Simulation summary

zinc-blende BiGa / PET-OMat-S (machine-learned potential) / volume 33.9 Å³/atom
KScZr2O6 (space group I-42m), at 4.5 GPa / DFT-LDA / volume 12.1 Å³/atom
cubic KTe2O6 (space group Fd-3m, #227) / GGA-PBEsol / volume 15.6 Å³/atom; vs experimental value: KTe2O6 (C2/m): volume = 14.34 Å³/atom (diffraction)
Sn4Si4C5Ge3 (space group P3m1) / DFT-LDA / computed band gap 0.00 eV
rhombohedral ordered In0.5Ga0.5Sb0.75P0.25 (space group R3m, #160), +2% (0001) biaxial strain / PBE+D3 / density of states at the Fermi level 0.107 states/eV per atom / energy relative to the unstrained cell 6.816 meV/atom / mean in-plane stress, positive in tension 1.751 GPa
CaZn5O6 (space group Cm) / MACE-MPA-0 (machine-learned potential) / shear modulus (Hill average) 28.83 GPa / Young's modulus (Hill average) 79.66 GPa
rhombohedral Pd2KO3 (space group R-3m, #166), +1% (0001) biaxial strain / GGA-PBE / energy relative to the unstrained cell 1.579 meV/atom / mean in-plane stress, positive in tension 1.537 GPa
Rb4IrAuC4 (space group P-3m1) / MACE-MPA-0 (machine-learned potential) / lowest optical phonon at the zone centre (negative if imaginary) 35.47 cm⁻¹
Ti3PtSi4 (space group Pm), -4.5% uniaxial strain along [001], other dimensions held / GGA-PBE / computed band gap 0.00 eV
rhombohedral BiNaSe2 (space group R-3m, #166) / GGA-PBEsol (remark: without LO-TO splitting) / top optical phonon 167 cm-1
monoclinic Sn2ZnGeO4 (space group Cm, #8) / GGA-PBE / volume 17.1 Å³/atom
RuNi2Ga (space group Fm-3m) / MS2 (remark: doubtful) / energy of formation -0.02 eV/atom
monoclinic Ni11Li3As7 (space group Pm, #6) / GGA-PBE / lattice constant a 9.330 Å / lattice constant b 3.723 Å / lattice constant c 9.336 Å / β of the conventional cell 119.5 °
V4GaS8 (space group F-43m), +1.2% uniaxial strain along [001] / GGA-PBE / volume 17.8 Å³/atom; vs experimental value: unstrained V4GaS8 (F-43m): volume = 17.34 Å³/atom (diffraction)
monoclinic Nb2TaHfN4 (space group C2/m, #12) / r²SCAN / computed band gap 0.00 eV
RbSr2AsBr2 (space group P-6m2) / r²SCAN / mean electron mass 0.28 m_e
orthorhombic LaSb2 (space group Cmce, #64), -2.4% (001) biaxial strain / GGA-PBE (remark: doubtful) / density of states within about 0.4 eV of the Fermi level 0.326 states/eV per atom
tetragonal MoGeSi (space group I4mm, #107), -1.5% (001) biaxial strain / r2SCAN+rVV10 / density of states within about 0.2 eV of the Fermi level 0.099 states/eV per atom
tetragonal PbBaO2 (space group P4/mmm, #123) / r²SCAN / computed band gap 0.94 eV
tetragonal Ag2Y (space group I4/mmm, #139), shear strain of +0.75% between the [110] and [001] directions / MACE-MPA-0 (machine-learned potential) / energy relative to the unstrained cell 0.126 meV/atom / shear stress 0.245 GPa
Cd3S2Se (space group P2/m), -1.6% biaxial strain in the (001) plane / GGA-PBEsol / lattice constant a 6.618 Å / lattice constant b 3.811 Å / lattice constant c 9.657 Å / density 6.550 g/cm³ / mean distance to the nearest neighbour 2.703 Å / shortest distance from Cd to its first shell of neighbours 2.673 Å
hexagonal VS (space group P-6m2, #187) / r²SCAN / computed band gap 0.00 eV
tetragonal MoSiAs (space group P4/nmm, #129) / GGA-PBE / computed band gap 0.00 eV
trigonal ordered GaTe0.25Se0.5S0.25 (space group P3m1, #156) / HSE06@PBE / computed smallest direct gap 0.959 eV
PtTe2, sheet / GGA-PBE / computed smallest direct gap 1.047 eV
Ta2O5 (space group Cm), -1.6% uniaxial strain along [001] / GGA-PBE (remark: doubtful) / hole mass (harmonic mean over directions) 2.393 m_e
PdSeO3, 2D sheet, biaxially strained in plane by +1.5% / DFT-LDA / ionization energy 5.68 eV
cubic WSi2 (space group Fm-3m, #225) / GGA-PBE / density of states within about 0.2 eV of the Fermi level 0.772 states/eV per atom / energy relative to the P6222 structure 791.8 meV/atom
TiMnCl6, 2D sheet, biaxially strained in plane by -2.4% / GGA-PBE / ionization energy 6.16 eV
orthorhombic PbSnV2H2 (space group Pmm2, #25) / GGA-PBE (remark: doubtful) / volume 14.2 Å³/atom
trigonal MoSSe (space group P3m1, #156) / optB88-vdW / elastic constant C44 14.03 GPa
trigonal GeSc2Sb2Te7 (space group P3m1, #156) / HSE / computed band gap 0.70 eV